{"formula": "Al₃BAs₃Sb", "sg": "Amm2, no. 38", "xc": "GGA-PBEsol", "atomic volume [Å³/atom]": 21.8}
{"formula": "GeSeTe", "case": "2D slab, +1% in-plane biaxial strain", "xc": "vdW-DF-cx", "D(E) averaged from about 0.2 eV below to about 0.2 eV above EF [states/eV per atom]": 0.588, "strain energy Es [meV per atom]": 2.359, "mean in-plane 2D stress (positive = tensile) [N/m]": 0.859}
{"formula": "PdS2Br6", "sg": "P-1", "xc": "optB88-vdW", "remark": "doubtful", "hole eff. mass (directional harmonic avg.) [m₀]": 1.347}
{"formula": "In₄Ga₂N₃As₃", "sg": "P4̄m2, no. 115", "xc": "GGA-PBEsol", "theoretical E_gap [eV]": 0.00}
{"formula": "CaIrPd", "sg": "Imma", "xc": "PET-OMat-S (machine-learned potential)", "E_form [eV atom⁻¹]": -0.54}
{"formula": "CoNi₅", "sg": "P6̄2m, no. 189", "case": "(0001) plane strained biaxially by +1%", "xc": "GGA-PBEsol", "strain perpendicular to the (0001) plane [%]": -0.679}
{"formula": "MnAsSiO", "sg": "Pmma, no. 51", "xc": "GGA-PBEsol", "remark": "not the ground state", "ρ [g cm⁻³]": 5.311, "average nearest-neighbour interatomic distance [angstrom]": 2.086, "lattice constant a [angstrom]": 5.241, "lattice parameter b [angstrom]": 3.788, "lattice constant c [angstrom]": 5.479, "Mn-site bond length averaged over the 2 nearest neighbours [angstrom]": 2.001}
{"formula": "MoCr₃", "sg": "Cmcm, no. 63", "xc": "optB86b-vdW+SOC", "D(E) averaged from about 0.2 eV below to about 0.2 eV above EF [states/eV per atom]": 0.773}
{"formula": "Ti₂NbCo₃", "sg": "Amm2, no. 38", "xc": "GGA-PBEsol", "magnetic moment [μB/atom]": 0.46}
{"formula": "CoNiSi2", "sg": "Pmn21", "xc": "PET-OMAD-S (machine-learned potential)", "atomic volume [Å³/atom]": 11.6}
{"formula": "TiPt₂S₂Se₄", "sg": "P3̄m1, no. 164", "xc": "r2SCAN+D3(BJ)", "D(E) averaged from about 0.2 eV below to about 0.2 eV above EF [states/eV per atom]": 0.247}
{"formula": "Hf2VPb", "sg": "P4/mmm", "xc": "PBEsol+SOC", "D(E) averaged from about 0.2 eV below to about 0.2 eV above EF [states/eV per atom]": 0.886}
{"formula": "SrBi2TiO6", "sg": "R3", "case": "at 3 GPa", "xc": "TPSS", "theoretical E_gap [eV]": 2.92}
{"formula": "rhodium diantimonide", "sg": "P2₁/c, no. 14", "case": "uniaxially strained by +2.4% along [100]", "xc": "r²SCAN", "strain energy Es [meV per atom]": 6.021, "applied uniaxial stress (σ > 0 for tension) [GPa]": 3.696}
{"formula": "β-PdCu", "xc": "HSE", "atomic volume [Å³/atom]": 13.5, "experiment": "volume = 13.34 Å³/atom (diffraction)"}
{"formula": "NpNi₂Ge₂", "sg": "P4/mmm, no. 123", "case": "uniaxially strained by +1.5% along [001]", "xc": "LDA", "magnetic moment [μB/atom]": 0.01}
{"formula": "PuGe₃", "sg": "Pm3̄m, no. 221", "xc": "GGA-PBEsol", "remark": "not the ground state", "E_form [eV atom⁻¹]": -0.53}
{"formula": "ordered Cd₀.₂₅Hg₀.₇₅S₀.₆₂₅Se₀.₃₇₅", "sg": "P3m1, no. 156", "xc": "PET-OMat-S+D3(BJ) (machine-learned potential)", "remark": "without LO-TO splitting", "highest-frequency Γ mode without LO–TO splitting [cm^-1]": 281}
{"formula": "CsEuTe₂", "sg": "P6₃/mmc, no. 194", "case": "uniaxially strained by -1.2% along [0001]", "xc": "GGA-PBEsol", "mean transverse strain ε_trans [%]": 0.520}
{"formula": "C₁₀H₁₄O₄Pd", "sg": "P1̄, no. 2", "xc": "HSE", "remark": "doubtful", "hole eff. mass (directional harmonic avg.) [m₀]": 1.776}
{"formula": "HfZn3Ga3", "sg": "R-3m", "case": "-1.5% biaxial strain in the (0001) plane", "xc": "r²SCAN", "D(E) averaged from about 0.2 eV below to about 0.2 eV above EF [states/eV per atom]": 0.241, "strain energy Es [meV per atom]": 6.027, "mean in-plane stress σ∥ (positive = tensile) [GPa]": -3.790}
{"formula": "tetragonal YNbO4", "sg": "I41/a", "xc": "LDA", "theoretical Eg^dir [eV]": 4.015, "experiment": "YNbO4 (C2/c): band gap = 4.4 eV (transmittance)"}
{"formula": "MoP2", "sg": "C2/m", "xc": "RPA@r2SCAN", "E_form [eV atom⁻¹]": -0.51}
{"formula": "Pb₃Zn₃Se₄Te₂", "sg": "P3m1, no. 156", "xc": "r²SCAN", "atomic volume [Å³/atom]": 32.3}
{"formula": "CsBiS₂", "sg": "R3m, no. 160", "case": "keeping the RbBiS₂ lattice", "xc": "HSE", "theoretical Eg^dir [eV]": 2.144, "hole eff. mass (directional harmonic avg.) [m₀]": 1.231, "experiment": "unstrained CsBiS2 (β, CsSbS2 type, P21/c): band gap = 1.43 eV"}
{"formula": "Zn₂AlNS₂", "sg": "Cmc2₁, no. 36", "xc": "TPSSh", "theoretical E_gap [eV]": 3.27}
{"formula": "rosiaite (lead metaantimonate)", "xc": "r²SCAN", "atomic volume [Å³/atom]": 14.7, "experiment": "volume = 14.54 Å³/atom (diffraction)"}
{"formula": "CdZn₂SeTe₂", "sg": "P3m1, no. 156", "case": "uniaxially strained by +0.75% along [112̄0]", "xc": "Stillinger-Weber (force field)", "strain energy Es [meV per atom]": 0.288, "applied uniaxial stress (σ > 0 for tension) [GPa]": 0.421}
{"formula": "TaW₃Mo₄Ru₄Pt₄", "sg": "Immm, no. 71", "case": "(001) plane strained biaxially by -3%", "xc": "r²SCAN", "atomic volume [Å³/atom]": 14.5}
{"formula": "Pb₂MgSe₃", "sg": "Immm, no. 71", "xc": "LAK", "remark": "doubtful: it includes the strain energy of another functional's geometry", "E_form [eV atom⁻¹]": -0.84}
{"formula": "InB₃P₄", "sg": "P4̄m2, no. 115", "xc": "LDA", "D(E) averaged from about 0.2 eV below to about 0.2 eV above EF [states/eV per atom]": 0.080}
{"formula": "BiNbO4", "sg": "Cmc21", "case": "-1% uniaxial strain along [100]", "xc": "GGA-PBEsol", "hole eff. mass (directional harmonic avg.) [m₀]": 1.496, "strain energy Es [meV per atom]": 1.221, "applied uniaxial stress (σ > 0 for tension) [GPa]": -2.776}